r2SCAN+U predicts that BaMnP2O7 in P21/c has an electrons per atom (filled shells, O 2p) of 5.1 and a band centre from the valence band top (filled shells, O 2p) of -3.81 eV. r2SCAN+U predicts that CuMn3Fe8O16 in R3m has an electrons per atom (filled shells, Cu 3d) of 9.3, a band centre from the Fermi level (filled shells, Cu 3d) of -2.08 eV, an electrons per atom (filled shells, Mn 3d) of 5.2, a band centre from the Fermi level (filled shells, Mn 3d) of -2.49 eV, an electrons per atom (filled shells, Fe 3d) of 5.7 and a band centre from the Fermi level (filled shells, Fe 3d) of -6.44 eV. r2SCAN meta-GGA gives Sc4As2TeSe in P2/m an interband ε2 (0.5 eV) of 6.5, an interband ε2 (0.75 eV) of 2.5, an interband ε2 (1 eV) of 6.8, an interband ε2 (1.25 eV) of 5.8, an interband ε2 (1.5 eV) of 5.5 and an interband ε2 (2 eV) of 6.5. r2SCAN+rVV10 predicts that Ga(HF2)F2 in C2/c has a volume of 10 Å³ per atom. r2SCAN+rVV10 predicts that K2PdP2 in Cmcm has a field gradient Vzz (P) of 4.15 ×10²¹ V/m² and a field gradient's asymmetry (P) of 0.27. r2SCAN + SOC predicts that K2HgPt(CN)6·2H2O in P21/c has a valence spin splitting of 0.00 meV, a valence spin splitting coefficient α of 0.00 eV Å, a conduction spin splitting of 0.00 meV and a conduction spin splitting coefficient α of 0.00 eV Å. r2SCAN+rVV10 predicts that Cs3AgMg2Br8 in P-3m1 has a mean Bader charge (Cs) of 0.86 e, a mean Bader charge (Ag) of 0.56 e, a mean Bader charge (Mg) of 1.69 e and a mean Bader charge (Br) of -0.82 e. r2SCAN meta-GGA gives HfZr5 in P6/mmm a field gradient Vzz (Hf) of -5.56 ×10²¹ V/m², a field gradient's asymmetry (Hf) of 0.00, a quadrupole coupling size (Hf) of 453 MHz and a highest NQR line (Hf) of 97.0 MHz. r2SCAN meta-GGA gives recoil-free γ-ray resonance absorption by iridium-193 in RhIr2 in P4/mmm a mean isomer shift against Ir metal of 0.26 mm/s. GW (G0W0 from r2SCAN) predicts that BiInS in C2/m has a computed least direct gap of 1.12 eV, a quasiparticle weight at valence top of 0.77, a quasiparticle weight at conduction bottom of 0.78, a computed band gap with spin-orbit coupling of 0.65 eV and a computed least direct gap with spin-orbit coupling of 0.65 eV. r2SCAN+U gives BaDyFe4O7 in P1 a field gradient Vzz (Ba) of -8.97 ×10²¹ V/m², a field gradient's asymmetry (Ba) of 0.63, a quadrupole coupling size (Ba) of 51.2 MHz and a highest NQR line (Ba) of 27.2 MHz. r2SCAN+rVV10 gives K2PtBr6 in C2/m a volume of 30 Å³ per atom. Experiment gives K2PtBr6 (Fm-3m) a volume of 30.80 Å³/atom (diffraction). r2SCAN meta-GGA predicts that Ca2Ni5Ga4 in Fmmm has a field gradient Vzz (Ca) of 1.75 ×10²¹ V/m², a field gradient's asymmetry (Ca) of 0.94, a quadrupole coupling size (Ca) of 1.72 MHz, a highest NQR line (Ca) of 0.334 MHz, a field gradient Vzz (Ga) of -9.08 ×10²¹ V/m² and a field gradient's asymmetry (Ga) of 0.48. r2SCAN meta-GGA predicts that Sc3Ag2Al2 in Cmmm has a nearest neighbours (Al–Al) of 2.56 Å, a nearest neighbours (Ag–Al) of 2.74 Å, a nearest neighbours (Sc–Al) of 2.89 Å and a nearest neighbours (Sc–Ag) of 3.06 Å. r2SCAN meta-GGA gives CaCuGa2Al in I-4m2 a reflectance (450 nm) of 54 %, a reflectance (550 nm) of 51 %, a reflectance (633 nm) of 50 % and a reflectance (650 nm) of 49 %. r2SCAN meta-GGA gives Y2ScRuGa3Ge2 in Amm2 a states at the Fermi level of 0.26 per eV per atom.